formula & space group & case & theory & remark & result & lab value \\
\hline
GaB$_{3}$As$_{4}$ & R3m, no. 160 & - & PBE & - & volume 16.1 Å³ per atom & - \\
Nb8Ni2SnSi & P422 & +2.25% biaxial strain in the (110) plane & PBE & - & calculated band gap 0.00 eV & - \\
Si3Ge5 & Cm & +0.5% biaxial strain in the (001) plane & LDA & - & volume 21.0 Å³ per atom & - \\
rorisite (CaFCl) & P4/nmm & at 10 GPa & PBE & - & volume 15.6 Å³ per atom & CaFCl (P4/nmm) at ambient pressure: volume 17.23 Å³/atom (diffraction) \\
CrZn$_{3}$Fe$_{8}$O$_{16}$ & C222, no. 21 & - & PBE+U & - & magnetic moment 1.29 μB per atom & - \\
ordered ZrS$_{0.5}$Se$_{0.5}$Te & P3m1, no. 156 & - & PBE+D3(BJ) & doubtful: the result may have an error that comes from the set-up or the analysis & mean distance from the Zr site to its first shell of neighbours 2.705 Å & - \\
Ag$_{3}$Co$_{3}$Sn$_{2}$ & R3m, no. 160 & spins ferromagnetic & TPSS & - & density of states within about 0.4 eV of the Fermi level 0.748 states/eV per atom; spin polarisation near the Fermi level -44.03 %; largest spin moment on one atom 1.360 μB & - \\
HfZr3O8 & Pm & -1.2% biaxial strain in the (001) plane & PBE & - & calculated band gap 4.28 eV & - \\
ordered KTa$_{0.5}$Nb$_{0.5}$O$_{3}$ & P4/mmm, no. 123 & +3.6% shear strain between [001] and [100] & PET-OMAD-S (machine-learned potential) & - & energy relative to the unstrained cell 4.668 meV/atom; shear stress 3.284 GPa & - \\
In2TeSe & R3m & - & LDA & - & volume 31.0 Å³ per atom & - \\
Zr$_{3}$Si$_{3}$N$_{8}$ & R3, no. 146 & +0.8% uniaxial strain along [0001] & PBE & - & energy relative to the unstrained cell 0.681 meV/atom; uniaxial stress, positive in tension 2.385 GPa & - \\
SrSc$_{2}$HfO$_{6}$ & Imm2, no. 44 & -1.5% biaxial strain in the (001) plane & PBEsol & - & lattice constant a 5.667 Å; lattice constant b 7.813 Å; lattice constant c 5.537 Å; density 6.123 g/cm³; mean distance to the nearest neighbour 2.055 Å; shortest distance from Hf to its first shell of neighbours 2.025 Å & - \\
cubic BAs & - & +1% biaxial strain in the (001) plane & HSE06@PBE & - & calculated band gap 1.64 eV & unstrained BAs (zincblende, F-43m): band gap 1.82 eV \\
SbI3 & - & sheet, +0.8% biaxial strain in its plane & HSE06@PBE & - & calculated smallest direct gap 3.002 eV & - \\
L12 HfIr$_{3}$ & - & - & r²SCAN+rVV10 & - & elastic constant C44 232.3 GPa; Poisson's ratio (Hill average) 0.263; longitudinal speed of sound in a polycrystal 5.125 km/s; transverse speed of sound in a polycrystal 2.906 km/s; elastic Debye temperature 388.7 K & - \\
AsGa$_{2}$AlN$_{4}$ & Pm, no. 6 & - & PET-MAD-S 1.6 (machine-learned potential) & without LO-TO splitting & highest zone-center phonon 877 cm⁻¹ & - \\
Pb$_{2}$SrF$_{6}$ & I4/mmm, no. 139 & - & r²SCAN+rVV10 & - & calculated band gap 5.39 eV & - \\
Sc$_{5}$AlN$_{6}$ & C2/m, no. 12 & - & PBEsol & - & density 4.340 g/cm³; mean distance to the nearest neighbour 2.181 Å; lattice constant a 16.16 Å; lattice constant b 3.115 Å; lattice constant c 5.407 Å; β of the conventional cell 109.2 ° & - \\
LiFe2ZnAs2 & P4mm & +1% uniaxial strain along [001] & MACE-MPA-0 (machine-learned potential) & without LO-TO splitting & highest zone-center phonon 375 cm⁻¹ & - \\
SrHfZn2 & P4/mmm & -1% uniaxial strain along [001] & PBE & - & volume 22.5 Å³ per atom & - \\
BaMnSn$_{2}$ & I4/mmm, no. 139 & - & HSE03 & - & largest spin moment on one atom 4.122 μB & - \\
ZrN & P63/mmc & - & LDA+SOC & doubtful & mean Fermi velocity 4.758 10⁵ m/s & - \\
trigonal Re₂SeTe₃ & P3m1, no. 156 & at a pressure of 6 GPa & PBE+D3(BJ) & - & volume 20.3 Å³ per atom & - \\
AgAuPb$_{4}$ & I422, no. 97 & - & PBEsol & - & density of states within about 0.2 eV of the Fermi level 0.383 states/eV per atom & - \\